Simulation summary

| Compound | Symmetry | System | Method | Volume [Å³ per atom] | experiment |
|---|---|---|---|---|---|
| ThCr2Si2-type LaCo2Si2 | I4/mmm | - | r2SCAN | 16.0 | volume 16.27 Å³/atom (diffraction) |
| RbBrF6 | R-3m | +1.5% biaxial strain in the (10-10) plane | PBEsol | 17.3 | - |
| Al2GaAs3 | I-4m2 | pressure: 1 GPa | vdW-DF2 | 24.7 | - |
| CuSrBaLiO4 | Pmmm | - | optB88-vdW | 14.5 | - |
| Sn2TiS3Se3 | P3m1 | - | PET-OMAD-S+D3(BJ) (machine-learned potential) | 21.1 | - |
| Pb2Sb2O4BrCl | Amm2 | - | r2SCAN | 19.6 | - |
| MnS2 | R-3m | biaxially strained by +1.2% in the (0001) plane | r2SCAN+rVV10 | 20.5 | unstrained MnS2 (Pa-3): volume 18.76 Å³/atom (diffraction) |
| KBeBr3 | Cmc21 | - | r2SCAN | 30.9 | - |
| scheelite-type MoCaO4 | - | uniaxial strain ε = +1% along [001] | r2SCAN+rVV10 | 12.9 | unstrained MoCaO4 (I41/a): volume 12.99 Å³/atom (298 K, diffraction) |
| Al2Mg2Te4Se | P-3m1 | uniaxial strain ε = -1% along [1-100] | PET-OMAD-S+D3(BJ) (machine-learned potential) | 26.5 | - |
| TiZr2NbN4 | Pmm2 | - | rev-vdW-DF2 | 11.0 | - |
| vacancy-ordered double perovskite Cs2TeBr6 | - | - | PET-MAD-S 1.6+D3(BJ) (machine-learned potential) | 36.0 | volume 35.71 Å³/atom (diffraction) |